Calculated properties

- HgGa4As4S [R3m]: r²SCAN formation energy -0.42 eV per atom
- SrSbF<sub>5</sub> [Pbcm, No. 57]: HSE06 calculated band gap 6.17 eV
- Bi<sub>4</sub>Ge<sub>5</sub>IrO<sub>18</sub> [Pm, No. 6]: r²SCAN formation energy -1.45 eV per atom
- TiFe<sub>2</sub>Si [Fm-3m, No. 225]: r2SCANh formation energy -0.39 eV per atom
- BiTaO4 [P-1], interstitial Na: the study of a defect (r2SCAN, against HSE06's band edges) defect's formation energy in mid-gap, under the growth that favours it 1.36 eV, interstitial's formation energy in mid-gap, from its element -0.88 eV
- AgTlTe<sub>2</sub> [P4/nmm, No. 129]: r²SCAN formation energy -0.20 eV per atom [expt.: AgTlTe2 (I-4m2): formation enthalpy = -71.51 kJ/mol, or -0.1853 eV/atom (298 K, EMF)]
- GaZnNi [I4/mmm, No. 139]: r2SCAN+rVV10 density 8.13 g/cm³, cohesive energy 3.45 eV/atom, states at Fermi level 0.436 per eV per atom
- MgCd3S4 [P-4m2], (001) surface: r²SCAN surface energy 0.63 J/m²
- Ba [Im-3m, No. 229], (321) facet: r2SCAN+rVV10 surface energy 0.46 J/m²
- NbTa [Cmmm, No. 65]: r²SCAN bulk modulus 189 GPa
- In3AlO6 [Ia-3], put: acceptor, on: cation, density: 19, kelvin: 700, level: hse06-edges: py-sc-fermi, on r2SCAN's energies with HSE06's band edges log10 of the free holes per cm³ at 700 K 11.7, Fermi level at 700 K, above the valence-band top 1.33 eV
- ZrBa<sub>4</sub>N<sub>4</sub> [P-1, No. 2]: HSE06 calculated least direct gap 1.90 eV
- AlTi<sub>16</sub>Si<sub>31</sub> [C2, No. 5]: r²SCAN shear modulus 120 GPa, Young's modulus 282 GPa
- ZnK2Ge2O6 [C2221, No. 20]: r²SCAN (remark: no self-trapped carrier was found) electron self-trapping energy 0.00 eV
- Sn<sub>2</sub>CuCoZr<sub>2</sub> [I-42d, No. 122], (100) facet: r²SCAN (remark: on (100), C next to Co, H to Co and Zr) energy of CH4's fragments side by side in r2SCAN -0.40 eV
- HgCaO<sub>2</sub> [R-3m, No. 166]: HSE06 calculated least direct gap 4.25 eV, calculated band gap with spin-orbit coupling 3.74 eV